Simulation summary

Crystal & Space group & System & Functional & Remark & Result & expt. \\
\hline
Ba2MgS2Br2 & I4/mmm & (001) plane strained biaxially by +2.4% & WC & - & volume per atom 30 Å³/atom & - \\
Pt4NiCd & P4/mmm & - & MACE-MPA-0 (machine-learned potential) & - & ΔHf -0.1 eV/atom & - \\
ErRu2GaC & Cmcm & - & PBEsol & - & volume per atom 15 Å³/atom & - \\
Y2Mn3OsSi4 & P-4m2 & - & HISS & - & calculated energy band gap 0.0 eV & - \\
Ta2Pd3Pt3 & Pmmm & - & PBEsol & - & ΔHf -0.6 eV/atom & - \\
Sc2O3 & R-3c & - & PBEsol & - & ε(0) 20 & Sc2O3 (phase not stated): static permittivity 14 (single crystal, 298 K, 50 Hz to 50 kHz) \\
Y2Sn & P4/nmm & - & HSE06 & - & elastic stiffness coefficient c33 150.2 GPa; elastic stiffness coefficient c44 39.45 GPa; Poisson's ratio (Voigt–Reuss–Hill average) 0.218; polycrystalline P-wave velocity 4.556 km/s; transverse elastic wave velocity in the polycrystal 2.736 km/s; Debye temperature derived from elastic moduli 292.6 K & - \\
SnGeAs2 & I-42d & - & PBEsol & - & density 5.914 g/cm³; average nearest-neighbor distance 2.557 Å; cell length a 6.917 Å; c-axis lattice parameter 8.009 Å; average of the 4 shortest interatomic distances from the Sn site 2.841 Å & - \\
MgZn5Te6 & P3m1 & - & r2SCAN & - & volume per atom 29 Å³/atom & - \\
AuCoO2 & P63/mmc & -2.25% uniaxial strain along [0001] & r2SCAN & - & volume per atom 11 Å³/atom & - \\
Cs2TeI6 & Fm-3m & - & N12 & without LO-TO splitting & top zone-centre optical mode 153 cm^-1 & - \\
C6H9N5Pd & P-1 & - & HSE06+D3(BJ) & - & calculated direct band gap 4.795 eV & - \\
Ga2AlSb2As & C2221 & - & PET-MAD-S 1.6 (machine-learned potential) & without LO-TO splitting & top zone-centre optical mode 349 cm^-1 & - \\
UCo2Ni2Sn & Imm2 & - & AM05 & - & calculated energy band gap 0.0 eV & - \\
δ-TiH2 & Fm-3m & uniaxially strained by +1% along [110] & PBEsol & - & calculated energy band gap 0.0 eV & unstrained TiH2 (Fm-3m): band gap 0 eV (metallic, no gap) \\
CoBiO3 & Pm-3m & - & PBEsol & doubtful & volume per atom 11 Å³/atom & - \\